At the DFT-HSE06 level, MgCd2HgS4 (I-42m) (+1.6% uniaxial strain along [100]) shows a volume of 24.9 Å³ per atom.
According to DFT-HSE06, ordered Cd$_{0.25}$Hg$_{0.25}$Zn$_{0.5}$Te (No. 6) (ordered Pm structure with 46% unlike-atom pairs) has a volume of 32.0 Å³ per atom.
At the DFT-HSE06 level, Co$_2$Pt$_7$ (No. 69) shows a volume of 14.7 Å³ per atom.
At the DFT-r2SCAN level, Ca2Ni4AgSb3 (P-4m2) shows a volume of 19.1 Å³ per atom.
At the PET-OMat-S (machine-learned potential) level, Sr$_2$AuSb (No. 225) shows a volume of 31.1 Å³ per atom.
At the DFT-r2SCAN level, Ta$_2$TiGe$_3$C$_6$ (No. 156) shows a volume of 12.9 Å³ per atom.
In experiments on SiBr4 (P21/c) at ambient pressure, the volume is 33.91 Å³/atom (147 K, diffraction). According to PET-MAD-S 1.6+D3(BJ) (machine-learned potential), SiBr4 (I-43m) (at 0.5 GPa) has a volume of 35.7 Å³ per atom.
At the r2SCAN+rVV10 level, Ta$_4$ReTe$_{10}$ (No. 8) ((001) plane strained biaxially by -1%) shows a volume of 26.5 Å³ per atom.